crystal; space group; case; functional; result; experiment
MoTe(11-20) surface; #176; -; DFT (r2SCAN); surface energy 0.05 J m⁻²; -
SrY11Zn2Se10; #129; -; DFT (r2SCAN); "mass density 5.58 g/cm³; E_compound − E_competing phases 36 meV per atom; crystal binding energy relative to isolated atoms 4.92 eV/atom; N(EF) 0.39 per eV per atom"; -
SnNb2O7; #15; -; hybrid DFT (HSE06); theoretical band-gap energy 4.31 eV; -
Pb3Ru3O10; #195; neutral O monovacancy (VO), O-rich; DFT (r2SCAN); ΔEf 1.64 eV; -
YCu2ScO4; #166; -; optB86b-vdW; "mass density 4.79 g/cm³; E_compound − E_competing phases 47 meV per atom"; -
Ti4V2O9(01-12) surface; #165; -; DFT (r2SCAN); surface energy 1.34 J m⁻²; -
Se8S(110) surface; #5; -; r2SCAN+rVV10; surface energy 0.18 J m⁻²; -
CrSn2O4(PO4)2; #2; -; hybrid DFT (HSE06); theoretical band-gap energy 3.61 eV; -
Ru2MnIn; #225; -; DFT (r2SCAN); bulk modulus B 188 GPa; -
Rb3InSb2; #72; -; DFT (r2SCAN); theoretical band-gap energy 0.92 eV; -
CsSmS2; #194; -; DFT (r2SCAN); V/N 30.5 A^3/atom; -
BaNb4O6; #123; -; DFT (r2SCAN); "modulus of rigidity 121 GPa; Young's modulus 303 GPa"; -
Na8GdGa6Ge5O24(CH4)(BH4); P2; -; DFT (r2SCAN); V/N 14.7 A^3/atom; -
Ni6Sn2Si; P-62m; -; DFT (r2SCAN); "mass density 8.67 g/cm³; E_compound − E_competing phases 86 meV per atom; crystal binding energy relative to isolated atoms 4.57 eV/atom; N(EF) 0.26 per eV per atom"; -
AgIn5Hf2(BO3)8; #2; -; DFT (r2SCAN); "mass density 5.86 g/cm³; E_compound − E_competing phases 37 meV per atom; crystal binding energy relative to isolated atoms 6.09 eV/atom"; -
Cu2HgSnSeS3; #8; -; r2SCAN+rVV10; V/N 21.8 A^3/atom; -
Y3Sc2Ge3; P63/mcm; -; DFT (r2SCAN); mean formation energy of a set of vacancies 2.02 eV; -
Ca3IrO6; #148; -; DFT (r2SCAN); "mass density 4.91 g/cm³; E_compound − E_competing phases -48 meV per atom; crystal binding energy relative to isolated atoms 5.41 eV/atom"; -
MnCoPtAl; #129; -; DFT (r2SCAN); "modulus of rigidity 86 GPa; Young's modulus 224 GPa"; -
Mn2CrSbO6; #155; -; r2SCAN+U; V/N 11.2 A^3/atom; Mn2CrSbO6 (P21/c): volume = 10.63 Å³/atom (300 K, diffraction)
TaWCN; #174; dilute Cu dopant; DFT (r2SCAN); "enthalpy of dissolution per Cu atom 1.68 eV; enthalpy of solution of Cu at saturation 1.68 eV; ΔV_rel(Cu) -2.2 Å³; excess of the dissolution enthalpy at saturation over its element-referenced value 0.00 eV"; -
Ac2Hf2O7; #227; -; hybrid DFT (HSE06); V/N 14.9 A^3/atom; -
LaAs; #216; -; r2SCANh; total magnetic moment per atom 0.00 μB/atom; -
Bi3ScO6(11-20) surface; #148; -; DFT (r2SCAN); surface energy 0.28 J m⁻²; -